Calculated properties

We ran PBE+D3(BJ) on a sheet of NbWS4 in Pm (2 layers) and found that its mean NN distance is 2.420 angstrom, its height difference Δz between the highest and lowest atoms is 9.076 angstrom and its mean interlayer spacing ⟨d⟩ is 5.910 angstrom. When CdHgS2 in P3m1 is calculated with PBEsol, the lattice constant a is 4.149 angstrom and the c is 20.26 angstrom. We ran PBEsol on Ag in Fm-3m and found that its D(E) averaged from about 0.4 eV below to about 0.4 eV above E_F is 0.277 states/eV per atom, its directionally averaged bare plasma frequency is 9.227 eV and its bulk resistivity × MFP, directional mean is 8.316 10⁻¹⁶ Ω m². In experiments on Ag (Fm-3m), the plasma energy is 9.2 eV (optical constants). When BaO6SrTi2 in I4mm is calculated with MACE-MPA-0 (machine-learned potential), the volume per atom is 12.9 Å³/atom. When a sheet of Pb3I5Cl is calculated with MACE-MPA-0 (machine-learned potential) (remark: doubtful: the cell and its end members may not have kept one structure), the E_mix (reference: PbI2 and PbCl2 sheets of the same type) is 0.344 meV/atom. We ran r2SCAN on the (11-20) surface of RbSbF6 in R-3 (11.6 Å film) and found that its ionisation energy is 10.16 eV. We ran PBE0@PBE on the (001) facet of pyrite-type RuTe2 (d_slab = 6.5 Å) and found that its calculated minimum direct energy gap is 1.622 eV. We ran PBE on the (110) facet of chalcopyrite As2SnZn in I-42d (d_slab = 4.1 Å) and found that its calculated minimum direct energy gap is 1.243 eV. Experiment gives bulk As2SnZn (I-42d) a band gap of 0.7 eV. We ran PET-OMat-S+D3(BJ) (machine-learned potential) on a Vac_Sc⁰ center (site 1 of 2) in N3Sc2Y in C2/m (pure-element reservoirs, 24-atom supercell) and found that its formation energy E_f is 9.75 eV. We ran PBEsol on the (110) facet of AgGeLi2 in Fm-3m (d_slab = 8.7 Å) and found that its mean NN distance is 2.696 angstrom, its distance between the top and bottom atomic planes of the slab is 7.724 angstrom and its closest atom–atom distance is 2.647 angstrom. We ran r2SCAN on Mo4S5SeTe2 in Pm and found that its conduction-band effective mass is 0.61 m_0. We ran PBEsol on the (010) facet of Al2In2N3P in Cm (d_slab = 5.3 Å) and found that its calculated minimum direct energy gap is 0.852 eV. When a Vac_Ga⁰ center in AlGaP2 in P-4m2 (pure-element reservoirs, 32-atom supercell) is calculated with PBEsol (remark: doubtful: it includes the strain energy of another functional's geometry), the formation energy E_f is 4.72 eV. When the (11-20) facet of GaInS3 in R3c (d_slab = 12.7 Å) is calculated with PBEsol, the calculated minimum direct energy gap is 1.429 eV. In experiments on bulk GaInS3 (P61), the band gap is 2.73 eV (imaging spectroscopic ellipsometry). We ran PET-OMat-S (machine-learned potential) on the (001) facet of MoTe2 in Pa-3 (d_slab = 13.5 Å) (remark: doubtful: the cells may differ in a second way, such as a distortion that only some of them made, so their differences needn't come from the stated change) and found that its surface energy is -0.41 J m⁻². We ran PET-OMAD-S (machine-learned potential) on the (111) surface of CuAl3 in Pm-3m (11.2 Å film) and found that its surface energy is 0.89 J m⁻². When the (100) facet of K3O2Pt in P42/mnm (d_slab = 6.3 Å) is calculated with rev-vdW-DF2 (remark: doubtful: it includes the strain energy of another functional's geometry), the surface energy is 0.54 J m⁻². We ran EAM (force field) on fcc Pb and found that its volume per atom is 30.3 Å³/atom. Measurements on it find a volume of 30.33 Å³/atom (diffraction). We ran r2SCAN on Al2O6PbSn in R3 and found that its lattice constant a is 5.258 angstrom and its c is 13.67 angstrom. We ran r2SCAN+D3(BJ)-ATM on the (11-20) facet of AsGa2Sb in P3m1 (d_slab = 6.3 Å) and found that its CBM depth below vacuum is 4.53 eV. We ran PBEsol on Mo substituting for W in TiWN in P3m1 (1 in 9) and found that its D(E) averaged from about 0.4 eV below to about 0.4 eV above E_F is 0.429 states/eV per atom. We ran PBEsol on Fe2Ni3Ru in P4/mmm and found that its lattice constant a is 2.503 angstrom, its c is 10.76 angstrom, its crystallographic density D_x is 9.576 g/cm^3, its mean NN distance is 2.491 angstrom and its average distance d_avg from Ni to the 12 nearest atoms is 2.514 angstrom. We ran optB88-vdW on the (110) facet of In in Im-3m (d_slab = 13.5 Å) (remark: doubtful) and found that its D(E) averaged from about 0.2 eV below to about 0.2 eV above E_F is 0.553 states/eV per atom. When a Sn_As center in Al4AsP3 in I-42m (-0.5% biaxial strain in the (001) plane, 1/4 doping) is calculated with r2SCAN (remark: doubtful), the total magnetization of the cell is 0.333 Bohr magnetons and the maximum site-projected spin moment is 0.133 Bohr magnetons.